When a 2D slab of CdI2-type hafnium(IV) sulfide (1L) is calculated with rev-vdW-DF2, the electron affinity is 5.35 eV.

We ran DFT-LDA on a sheet of rhombohedral BiI3 (space group R-3) (3 layers) and found that its electron affinity is 4.19 eV.

When a thin (11-20)-oriented layer of MgSe (magnesium selenide) (ca. 8 Å thick) is calculated with r²SCAN+rVV10, the electron affinity is 3.13 eV.

When the (100) facet of SiGe5 (space group I-4m2, No. 119) (8.0 Å film with H-terminated surfaces) is calculated with HSE06@PBE, the electron affinity is 2.96 eV.

When a 2D slab of PbBr2 (plumbous bromide) (space group Cmce, No. 64) (N = 3 layers) is calculated with DFT-LDA, the electron affinity is 4.68 eV.

We ran r2SCAN meta-GGA on the (001) facet of c-sodium tetrathioantimonate (film thickness 10.7 Å) and found that its electron affinity is 3.96 eV.

When the (10-10) facet of PbCa2F6 (space group P-3m1, No. 164) (film thickness 10.3 Å) is calculated with DFT (PBEsol), the electron affinity is 2.02 eV.

When the (110) facet of ordered InP0.5As0.5 (space group I-42d, No. 122) (film thickness 4.2 Å) is calculated with PBE+D3(BJ), the electron affinity is 3.43 eV.

When the (010) facet of ordered Ge0.5Sn0.5O2 (space group Cmmm, No. 65) (film thickness 6.6 Å) is calculated with DFT (PBE), the electron affinity is 6.30 eV.

We ran r2SCAN meta-GGA on a 2D slab of ZrSSe (space group P-3m1, No. 164) (1L) (remark: doubtful) and found that its electron affinity is 5.13 eV.

When a 2D slab of PtS2 (platinum disulphide) (space group P-3m1, No. 164) (1L) is calculated with HSE06 hybrid DFT, the electron affinity is 4.35 eV.

We ran r²SCAN+rVV10 on a 2D slab of rhombohedral chromic bromide (1L) and found that its electron affinity is 4.81 eV.

When a 2D slab of MoSe2 (molybdenum(IV) selenide) is calculated with DFT (PBEsol), the electron affinity is 3.77 eV.

When the (110) surface of NbCoPb (space group F-43m) (10.6 Å film) is calculated with DFT (PBE), the electron affinity is 4.18 eV.

We ran revPBE on a sheet of orthorhombic GeS (space group Pnma) (3 layers) and found that its electron affinity is 3.42 eV. Measurements on GeS (Pnma) find an electron affinity of 4.11 eV (photoemission ionisation energy minus band gap).

We ran DFT (PBEsol) on the (11-20) surface of In2NP (space group P3m1) (7.6 Å film) and found that its electron affinity is 4.60 eV.

We ran HSE06 hybrid DFT on the (100) facet of Y2O2Te (yttrium oxytelluride) (space group I4/mmm, No. 139) (film thickness 7.8 Å) and found that its electron affinity is 1.93 eV.

When the (11-20) surface of Sn3SSeTe (space group P3m1) (4.2 Å film) is calculated with r2SCAN meta-GGA, the electron affinity is 3.60 eV.

We ran r²SCAN+D3(BJ) on a 2D slab of In2Ga2SSe3 (space group Cm, No. 8) (1L) (remark: doubtful) and found that its electron affinity is 4.25 eV.

We ran DFT (PBEsol) on the (11-20) surface of ZnSiN2 (space group P3m1) (9.1 Å film) and found that its electron affinity is 4.08 eV.

When the (11-20) facet of zinc metagermanate ilmenite (film thickness 10.0 Å) is calculated with r²SCAN+D3(BJ) (remark: doubtful: the cells may differ in a second way, such as a distortion that only some of them made, so their differences needn't come from the stated change), the electron affinity is 5.05 eV.

When the (100) facet of RbTlO (space group P4/nmm, No. 129) (film thickness 12.7 Å) is calculated with DFT (PBEsol), the electron affinity is 2.99 eV.

When a 2D slab of ordered In0.5Ga0.5S is calculated with SCAN (remark: doubtful), the electron affinity is 4.55 eV.

We ran HSE06 hybrid DFT on the (110) facet of YLuN2 (space group P4/mmm, No. 123) (film thickness 9.5 Å) and found that its electron affinity is 2.58 eV.